Crystal  Space group  System  experimental value  Theory  Remark  Result
cubic perovskite CsCaCl3  Pm-3m, no. 221  +3% isotropic strain within the (110) plane  -  PET-MAD-S 1.6+D3(BJ) (machine-learned potential)  -  elastic strain energy 8.444 meV/atom; ⟨σ∥⟩ (tension positive) 1.379 GPa
C14 ScFe2  P63/mmc  -3% biaxial strain in the (10-10) plane, other dimensions held  -  DFT (PBE)  -  density of electronic states g(E) within roughly 0.4 eV on either side of the Fermi level 0.952 states/eV per atom; spin polarization near EF 0.51 %; maximum spin magnetic moment on a single atom 1.295 μ_B
L12 Pt3Zn  Pm-3m  -  -  SCAN  doubtful  ⟨vF⟩ 5.031 10⁵ m/s
tungsten molybdenum sulfide (WMoS4)  P-3m1, no. 164  -  -  PET-OMat-S (machine-learned potential)  doubtful: it includes the strain energy of another functional's geometry  ΔHf -0.8 eV per atom
K2Sb2TiS6  P-3, no. 147  -  -  DFT (PBEsol)  doubtful  CBM effective mass 0.70 m0
ReSTe  R3m, no. 160  -  -  PBE+D3(BJ)  -  ΔHf -0.1 eV per atom
SbGaAlP3  Imm2, no. 44  -  -  PET-MAD-S 1.6 (machine-learned potential)  -  ΔHf -0.1 eV per atom
tetragonal KNbO3  -  +2.4% uniaxial deformation along [100]  unstrained KNbO3 (P4mm): volume 12.98 Å³/atom (diffraction)  DFT (PBEsol)  -  volume per atom 13 Å3/atom
Mn3Co3Sn2 intermetallic  P-4m2, no. 115  -2.4% equibiaxial strain in (001), other strain components zero  -  WC  -  total magnetic moment per atom 1.3 Bohr magnetons per atom
Fe2PtPdNi4 intermetallic  Amm2, no. 38  -  -  PET-OMat-S (machine-learned potential)  -  softest optical mode frequency at q = 0 (negative if unstable) 98.82 cm^-1
lead oxide (PbO)  -  ultrathin sheet  -  DFT-LDA  -  calculated energy band gap 2.7 eV
FeS  I-4m2  -  FeS (P-62c): band gap 0.1 eV (p-type)  DFT-LDA  doubtful: the cells may be in different spin or electronic states, so their differences needn't come from the stated change  calculated energy band gap 0.0 eV
RuAl2  Pmmn  -  -  DFT (PBE)  -  ΔHf -0.3 eV per atom
KNaH2Te2  Pm, no. 6  +2.4% uniaxial deformation along [010]  -  WC  -  calculated direct band gap 2.166 eV
AgYO2  R-3m  -  -  MACE-MPA-0 (machine-learned potential)  doubtful: the cell is unstable against strain in DFT  elastic constant C11 201.3 GPa; elastic constant C12 96.96 GPa; elastic constant C13 76.43 GPa; elastic constant C33 127.6 GPa; elastic constant C44 -7.92 GPa
SrCaSi  Pnma  +2% biaxial strain in the (001) plane  unstrained SrCaSi (Pnma): volume 30.63 Å³/atom (diffraction)  PET-MAD-S 1.6 (machine-learned potential)  -  volume per atom 31 Å3/atom
SnSb2Te4  R-3m  -  a = 4.296, c = 41.546 Å (trigonal, XRD), density 6.493 g/cm³ (trigonal, calculated from lattice parameters)  rev-vdW-DF2  -  lattice parameter a 4.370 angstrom; length of lattice vector c 41.37 angstrom; crystal density 6.355 g/cm^3; mean nearest-neighbor separation 3.087 angstrom
Na2CaH2Cl2  P4/mmm, no. 123  -  -  HSE06@PBE  -  calculated direct band gap 3.837 eV
Au2AgInSn4 intermetallic  P2/m, no. 10  -  -  PET-OMat-S (machine-learned potential)  -  bulk elastic modulus 49 GPa
ScGa2B3N6  Cm, no. 8  -  -  DFT (PBEsol)  -  harmonic average of the effective mass of holes over crystal directions 1.654 m0
La3Fe7Pt2  R-3m  -  -  DFT (PBE)  -  volume per atom 17 Å3/atom
niobium tungsten molybdenum sulfide (NbWMo2S8)  P3m1, no. 156  +2% equibiaxial strain in (0001), other strain components zero  -  GFN1-xTB (tight binding)  -  density of electronic states g(E) within roughly 0.4 eV on either side of the Fermi level 0.246 states/eV per atom; elastic strain energy 8.274 meV/atom; ⟨σ∥⟩ (tension positive) 3.616 GPa
Ir2Ni6GeSi7  Pm, no. 6  -  -  r2SCAN meta-GGA  -  smallest first-neighbour distance of iridium 2.332 angstrom; maximum first-shell bond length around iridium 2.893 angstrom
mercury tin nitride (HgSnN2)  R3m, no. 160  -2.4% uniaxial deformation along [11-20]  -  DFT (PBEsol)  -  volume per atom 16 Å3/atom